## Ba2ZrTiO6 (P4/mmm)
SevenNet-0 (machine-learned potential) results
ΔEf: -3.19 eV per atom

## 4H-SiC (P63mc)
DFT-PBE results
ΔEf: -0.27 eV per atom
measured: formation enthalpy = -0.345 eV/atom (4H)

## BaHg2CTe (P3m1, No. 156)
MS2 results
near-Fermi-level density of states (DOS, window half-width ≈ 0.2 eV): 0.058 states/eV per atom

## ordered Zr0.2Ti0.8N (I4/m, No. 87)
WC results
remark: doubtful: it includes the strain energy of another functional's geometry
ΔEf: -1.86 eV per atom

## YScAl2O6 (I-42m, No. 121)
DFT-PBE results
lowest ω_opt(Γ) (< 0 if imaginary): -236.7 cm⁻¹

## indium monoantimonide (Pmmn, No. 59), -0.75% uniaxial strain along [100]
PET-OMAD-S (machine-learned potential) results
average volume per atom: 26.6 Å3/atom
measured: unstrained InSb (F-43m): volume = 33.98 Å³/atom (diffraction)

## scandium orthotantalate (P21/c, No. 14), on the lattice of YTaO4
hybrid DFT (HSE06) results
calculated minimum direct energy gap: 3.965 eV

## ordered Mg2Cd0.5Zn0.5As2 (Pm, No. 6), -1.5% biaxial strain in the (100) plane
HSE06@PBE results
calculated Eg: 0.92 eV

## alpha-quartz silicon(IV) oxide (P3121, No. 152)
HSE06+D3(BJ) results
calculated Eg: 7.43 eV
measured: band gap = 9.0 eV (quartz, approximate)

## elemental tin (P63/mmc, No. 194)
revPBE results
average volume per atom: 37.4 Å3/atom
measured: Sn (I41/amd): volume = 27.05 Å³/atom (diffraction)

## NaLiNbSe2 (P3m1, No. 156)
PET-OMat-S (machine-learned potential) results
average volume per atom: 22.5 Å3/atom

## CaMg4Nd (F-43m, No. 216)
DFT (r2SCAN) results
remark: not the ground state
net spin moment: 0.72 Bohr magnetons per atom

## MnNi2Cu2 (I4/mmm, No. 139)
vdW-DF-C09 results
remark: doubtful: it includes the strain energy of another functional's geometry
ΔEf: 0.14 eV per atom

## TiPtSi2 (Pmmm)
DFT-PBE results
near-Fermi-level density of states (DOS, window half-width ≈ 0.4 eV): 0.559 states/eV per atom

## Ti2NbTa2C5 (R3m)
DFT-PBE results
near-Fermi-level density of states (DOS, window half-width ≈ 0.2 eV): 0.310 states/eV per atom

## Hf2CN (C2/m, No. 12), -1% uniaxial strain along [100]
DFT-PBEsol results
largest C–ligand distance in the first coordination shell: 2.297 Å
average transverse strain: 0.234 %